Simulation summary

Q: What does DFT-PBEsol give for monoclinic Al2In4NP5 (space group #6)?
A: The computed band gap is 0.00 eV.

Task: estimate the HSE03 result for orthorhombic Cu2AgRh (space group #25).
Answer: density of states within about 0.2 eV of the Fermi level 0.477 states/eV per atom

Q: What does r2SCAN+D3(BJ) give for orthorhombic C6H11AuCl2S3 (space group #19) (remark: doubtful: the cell isn't fully relaxed)?
A: The volume is 12.0 Å³ per atom.
Measurements on C6H11AuCl2S3 (P212121) find a volume of 12.50 Å³/atom (173 K, diffraction).

Q: What does DFT-r2SCAN give for monoclinic RuCoSb2 (space group #11)?
A: The energy of formation is -0.11 eV per atom.

Task: estimate the PET-OMat-S (machine-learned potential) result for Co2PtNiSi2 (space group P-4m2).
Answer: volume 13.2 Å³ per atom

Task: estimate the HSE06+D3(BJ) result for tetragonal sulphur trioxide (space group #114).
Answer: onset of strong absorption (10 per μm) 8.609 eV, reflectance at 589 nm 5.409 %, refractive index at 589 nm 1.606, extinction coefficient at 589 nm 0.000, refractive index at 193 nm 1.766 and extinction coefficient at 193 nm 0.000

Task: estimate the DFT-PBEsol result for cubic tungsten (space group #223) (uniaxial [110] strain of -1.5%) (remark: doubtful).
Answer: density of states within about 0.2 eV of the Fermi level 0.368 states/eV per atom

Q: What does DFT-r2SCAN give for orthorhombic CoRu3 (space group #71)?
A: The density is 11.24 g/cm³, the mean distance to the nearest neighbour is 2.512 Å, the lattice constant a is 2.846 Å, the lattice constant b is 4.349 Å, the lattice constant c is 8.647 Å and the mean distance from the Ru site to its 8 nearest neighbours is 2.616 Å.

Task: estimate the DFT-r2SCAN result for Ti2Tl3 (space group Fdd2) (+1.2% shear strain between [001] and [010]).
Answer: mean distance to the nearest neighbour 2.917 Å, shortest distance from Tl to its first shell of neighbours 2.905 Å and longest distance from Tl to its first shell of neighbours 3.445 Å

Task: estimate the EAM (force field) result for orthorhombic AlCuAgPt (space group #47) (remark: doubtful: it relaxed to a cell whose proportions differ from the given one's by over 8%).
Answer: volume 14.6 Å³ per atom

Q: What does DFT-r2SCAN give for monoclinic TiBaS4 (space group #15) (+2% biaxial strain parallel to (100), zero out-of-plane strain)?
A: The computed smallest direct gap is 1.738 eV.

Q: What does DFT-PBEsol give for orthorhombic zinc diphosphide (space group #33) (under 10 GPa pressure)?
A: The mean electron mass is 0.44 electron masses.

Task: estimate the PET-OMat-S (machine-learned potential) result for tetragonal In2RuNiLa (space group #129).
Answer: volume 21.8 Å³ per atom

Q: What does DFT-r2SCAN give for trigonal Sn2InCo9 (space group #164) (keeping the Co9AuSn2 lattice)?
A: The density of states within about 0.4 eV of the Fermi level is 0.836 states/eV per atom, the spin polarisation near the Fermi level is -60.83 % and the largest spin moment on one atom is 1.961 μB.

Task: estimate the evGW0@r2SCAN result for orthorhombic AgHS (space group #26).
Answer: computed band gap 2.23 eV

Task: estimate the EAM (force field) result for rhombohedral Au2Cu2AgNi3 (space group #160).
Answer: volume 13.6 Å³ per atom

Q: What does DFT (LDA) give for monoclinic Ni5Ti (space group #12) (remark: doubtful: it includes the strain energy of another functional's geometry)?
A: The energy of formation is -0.31 eV per atom.

Task: estimate the DFT-PBEsol result for monoclinic Ga3Co2Mg2 (space group #12) (+1% (001) biaxial strain).
Answer: volume 15.4 Å³ per atom

Q: What does TPSS give for rock-salt magnesium selenide (under 2 GPa pressure)?
A: The volume is 20.1 Å³ per atom.

Q: What does DFT-r2SCAN give for triclinic silver dimolybdate (space group #2) (+2% (100) biaxial strain) (remark: doubtful: the cell isn't fully relaxed)?
A: The volume is 13.8 Å³ per atom.
In the lab, unstrained Ag2Mo2O7 (P-1) shows a volume of 13.36 Å³/atom (diffraction).

Q: What does PET-MAD-S 1.6 (machine-learned potential) give for rhombohedral AlGa4In2Sb7 (space group #160)?
A: The volume is 30.7 Å³ per atom.

Task: estimate the DFT-HSE06 result for rock-salt thallium(I) chloride (space group #225).
Answer: computed smallest direct gap 3.326 eV
In experiments on TlCl (Pm-3m), the smallest direct gap is 3.42 eV.

Task: estimate the BLYP result for rhombohedral Ga7Sb3As4 (space group #160) (remark: doubtful: it includes the strain energy of another functional's geometry).
Answer: energy of formation -0.25 eV per atom

Q: What does TPSS give for α-tantalum (remark: doubtful: it includes the strain energy of another functional's geometry)?
A: The energy relative to the Pm-3n structure is -29.64 meV/atom.